Computed values

[PET-OMAD-S (machine-learned potential)] Li2TaVO6 (R-3, #148): cell volume per atom = 9.8 Å³ per atom
[CHGNet 0.3.0 (machine-learned potential)] TiBiFe2O6 (R3): Voigt–Reuss–Hill shear modulus = 34.31 GPa, polycrystalline Young's modulus (Hill) = 93.30 GPa, elastic tensor component C11 = 186.9 GPa, elastic tensor component C12 = 108.5 GPa, elastic tensor component C13 = 78.66 GPa, elastic tensor component C33 = 126.5 GPa
[PBE+D3(BJ)] Zn3In2S6 (P3m1, #156): cell volume per atom = 21.3 Å³ per atom; vs measured: volume 22.29 Å³/atom (diffraction)
[PBEsol] La3TiAl2O9 (P4/mmm, #123) (remark: doubtful): largest single-site spin moment (m_max) = 0.462 μB
[LDA] Mn3RhN (Pm-3m): min. optical phonon freq. at Γ (imag. as negative) = -120.7 cm^-1
[SCAN] ZrW2Mo (P2/m, #10), strained +1.5% in shear between [001] and [010]: mean density of states in a window of roughly ±0.2 eV centred on E_F = 0.773 states/eV per atom, ⟨v_F⟩ = 4.957 10⁵ m/s
[GW (G0W0@PBE)] wurtzite aluminium antimonide (P6_3mc, #186), strained +2.25% in shear between [11-20] and [0001]: calculated band gap = 1.63 eV; vs measured: unstrained AlSb (F-43m): band gap 1.65 eV (300 K)
[PBE] GaSiGe2 (P1, #1), P1 chemical order, 62% hetero-pairs (remark: doubtful): mean density of states in a window of roughly ±0.4 eV centred on E_F = 0.339 states/eV per atom
[PBEsol] SnGeBi4Te8, 2D sheet (remark: doubtful: it includes the strain energy of another functional's geometry): formation energy = -0.17 eV/atom
[PBE] TbCoGa (Pnma, #62) (remark: 4f levels left out): calculated gap between occupied and unoccupied bands at the sampled k-points (may overestimate the band gap, reported as 0 below 0.1 eV) = 0.00 eV
[rVV10] MoReTe4 (P-6m2), at 3 GPa: density of states at the Fermi energy = 0.642 states/eV per atom, spin polarization near the Fermi level = 29.93 %, largest single-site spin moment (m_max) = 0.452 μB
[PBE+D3(BJ)] W2Ta2Se7Te (P3m1): cell volume per atom = 21.1 Å³ per atom
[r2SCAN] L12 LaTl3 (Pm-3m): bulk elastic modulus = 51 GPa
[LDA] cubic pyrochlore calcium pyrotantalate: calculated band gap = 2.31 eV
[MACE-MPA-0 (machine-learned potential)] HfTaNbC3 (P3m1, #156), -2% uniaxial strain parallel to [0001]: cell volume per atom = 11.5 Å³ per atom
[PET-OMAD-S (machine-learned potential)] CaCu5-type SrCu5, (0001)-plane biaxial strain: -2%: E_strain = 5.597 meV per atom, average in-plane stress (tensile positive) = -2.982 GPa
[MEAM (force field)] Co2Pd (Immm, #71), (001)-plane biaxial strain: -1.5%: cell volume per atom = 12.3 Å³ per atom
[SevenNet-0 (machine-learned potential)] molybdenum(IV) telluride (MoTe2), 2D sheet: mean 2D Young's modulus = 44.22 N/m
[PET-OMat-S (machine-learned potential)] WMoSi4 (P4/mmm, #123), -1% uniaxial strain parallel to [110]: E_strain = 1.832 meV per atom, σ (uniaxial, tension positive) = -4.304 GPa
[MACE-MPA-0 (machine-learned potential)] columbium (Nb) (Fm-3m, #225) (remark: doubtful: the cell is unstable against strain in DFT): elastic tensor component C11 = 73.90 GPa, elastic tensor component C12 = 251.0 GPa, elastic tensor component C44 = -61.99 GPa
[PBEsol] PbSi3 (Fmm2, #42): cell volume per atom = 25.5 Å³ per atom
[rVV10] TeMoO6, 2D sheet, at the lattice parameters of WMoO6 (remark: doubtful: the gap is so narrow that the bands may be crossed or inverted): calculated minimum direct band gap = 0.110 eV
[MACE-MPA-0 (machine-learned potential)] Ti2TaNbCo8 (R3m, #160), +1.5% uniaxial strain parallel to [11-20]: E_strain = 1.760 meV per atom, σ (uniaxial, tension positive) = 2.985 GPa
[MACE-MPA-0 (machine-learned potential)] NiCu3 (I4/mmm, #139): cell volume per atom = 11.7 Å³ per atom
[SevenNet-0+D3(BJ) (machine-learned potential)] CuAgI2 (P-4m2, #115): formation energy = -0.35 eV/atom
[PBEsol] Sr2ZrTiO6 (P4mm): static dielectric constant κ = 60.9
[r2SCAN] Ni2PBr (P-6m2, #187): cell volume per atom = 15.3 Å³ per atom
[revPBE] SiSn (P-3m1, #164): mean density of states in a window of roughly ±0.2 eV centred on E_F = 0.297 states/eV per atom
[r2SCAN] CuAu-I ordered GaInAs2, (001)-plane biaxial strain: -0.5%: calculated minimum direct band gap = 0.308 eV; vs measured: unstrained Ga0.5In0.5As (alloy, F-43m): band gap 0.75 eV
[PBEsol] NiIBr, 2D sheet, strained +2% along both in-plane axes (remark: doubtful): ionization potential (IP) = 5.10 eV
[PET-MAD-S 1.6 (machine-learned potential)] GaAlO3 (R3c), at 2.5 GPa: cell volume per atom = 9.0 Å³ per atom
[PW91] NiAs2O6 (P-31m, #162), (0001)-plane biaxial strain: -1%: largest single-site spin moment (m_max) = 1.644 μB; vs measured: unstrained NiAs2O6 (P-31m): ordered moment 2.11 μB (for Ni)